Simulation summary

| formula | symmetry | case | measured | theory | calculated band gap [eV] |
|---|---|---|---|---|---|
| rhombohedral ordered Mg0.5Cd0.25Zn0.25O | R-3m, #166 | at 5 GPa | - | PBEsol+D3(BJ) | 1.9 |
| Sc2GeO4 | R-3m | - | - | HSE06+D3(BJ) | 0.0 |
| monoclinic SnLi2Na2O4 | C2/m, #12 | +3% strain along [100], no Poisson relaxation | - | DFT (r2SCAN) | 2.7 |
| cubic CuScMg2 | F-43m, #216 | - | - | r2SCAN+SOC | 0.0 |
| rhombohedral ordered Mg0.5Zn0.5O | R3m, #160 | +3.6% (10-10) biaxial strain | Mg0.5Zn0.5O (alloy, P63mc): band gap 4.5 eV (film) | DFT-LDA | 1.4 |
| trigonal MgCa2O3 | P-3m1, #164 | - | - | hybrid DFT (HSE06) | 5.7 |
| orthorhombic tungsten phosphide | - | +2% strain applied along the [100] axis | unstrained WP (B31, Pnma): band gap 0 eV (a metal, no gap) | r2SCAN+SOC | 0.0 |
| monoclinic Al5Ti | Cm, #8 | - | - | HSE12 | 0.0 |